Calculated properties

## COS (carbonyl sulphide) (R3m), pressure: 4.5 GPa
MACE-MPA-0+D3(BJ) (machine-learned potential) results
volume: 18 Å³ per atom

## Pt2AgIn (P4/mmm)
DFT-PBEsol results
density of states within about 0.2 eV of the Fermi level: 0.235 states/eV per atom
mean Fermi velocity: 5.918 10⁵ m/s
shear modulus (Hill average): 63.22 GPa
Young's modulus (Hill average): 170.3 GPa
elastic constant C11: 245.1 GPa
elastic constant C12: 143.1 GPa

## CdHgZn₂Te₃Se (Cm)
r2SCAN+D4 results
remark: doubtful: it includes the strain energy of another functional's geometry
energy of mixing from CdHgZn2Te4 and CdHgZn2Se4 in the Cm structure: 9.213 meV/atom

## Ba2Mg2AlGa5 (C222)
DFT (LDA) results
energy of formation: -0.5 eV per atom

## SnZnSe₂ (R3m)
DFT (LDA) results
volume: 25 Å³ per atom

## L12 ZnPt3 (Pm-3m)
DFT-r2SCAN results
density of states within about 0.2 eV of the Fermi level: 0.837 states/eV per atom
mean Fermi velocity: 4.633 10⁵ m/s

## Na₃TeF (Pm3̄m), ε_[111] = +2.4%, uniaxial
DFT-PBEsol results
energy relative to the unstrained cell: 1.828 meV/atom
uniaxial stress, positive in tension: 1.190 GPa

## KGaGeBrCl5 (P1)
DFT-PBEsol results
calculated band gap: 2.6 eV

## CoGe₂ (cobalt digermanide) (Cmce), +1.5% biaxial strain in (001), no Poisson relaxation
DFT-r2SCAN results
lowest optical phonon at the zone centre (negative if imaginary): 110.8 cm⁻¹

## TiNbZn2 (P4/mmm), -1% uniaxial strain along [100]
PET-MAD-S 1.6 (machine-learned potential) results
remark: without LO-TO splitting
top optical phonon: 296 cm⁻¹

## LaCuS₂ (Pmma)
DFT-HSE06 results
volume: 25 Å³ per atom
measured: LaCuS2 (P21/c): volume = 20.70 Å³/atom (diffraction)

## NbPd₂ (Immm), -3% biaxial strain in (100), no Poisson relaxation
optB88-vdW results
density of states within about 0.2 eV of the Fermi level: 0.576 states/eV per atom
mean Fermi velocity: 5.581 10⁵ m/s

## YCO (C2/m)
SevenNet-l3i5 (machine-learned potential) results
volume: 14 Å³ per atom

## Ti₃W₃Al₂C₄ (P3m1)
PET-MAD-S 1.6 (machine-learned potential) results
remark: without LO-TO splitting
top optical phonon: 662 cm⁻¹

## Ta₂V₃Fe (R3̄m)
DFT-r2SCAN results
density: 11.03 g/cm³
mean distance to the nearest neighbour: 2.593 Å
lattice constant a: 4.990 Å
lattice constant c: 11.95 Å
mean distance from the Fe site to its 6 nearest neighbours: 2.458 Å

## Zr3Ti3MnCo2Pd3 (Cmm2)
BEEF-vdW results
volume: 16 Å³ per atom

## orthorhombic caesium lead bromide, ε_[010] = -1.6%, uniaxial
DFT-r2SCAN results
volume: 38 Å³ per atom
measured: unstrained CsPbBr3 (Pnma): volume = 39.83 Å³/atom (diffraction)

## LuScNb₂O₈ (Cm)
DFT-PBEsol results
remark: doubtful
hole mass (harmonic mean over directions): 5.493 m_e

## TiAs₂ (titanium diarsenide) (P6₄22)
DFT-HSE06 results
energy of formation: -0.5 eV per atom

## ZrNiSi (P6₃mc), fixed TiNiSi cell
DFT-r2SCAN results
remark: doubtful
resistivity from phonons at 300 K (in the basal plane): 26.01 μΩ cm
resistivity from phonons at 300 K (along c): 72.61 μΩ cm
electron-phonon coupling constant λ: 0.219
electrons' mean free path at 300 K: 25.14 nm

## HgInCl (F4̄3m)
SevenNet-l3i5 (machine-learned potential) results
remark: without LO-TO splitting
top optical phonon: 42 cm⁻¹

## CsRbK4Te2H2 (I4/mmm), -3% uniaxial strain along [110]
DFT-PBEsol results
lowest optical phonon at the zone centre (negative if imaginary): -25.18 cm⁻¹
mean electronic relative permittivity: 4.101
long-wavelength refractive index (mean over directions): 2.025

## Si₂Se₃S (P2₁)
rVV10 results
bulk modulus: 19 GPa

## GaSe (P63/mmc)
rev-vdW-DF2 results
density of states within about 0.2 eV of the Fermi level: 0.412 states/eV per atom
mean Fermi velocity: 6.581 10⁵ m/s
energy relative to the R-3m structure: 247.9 meV/atom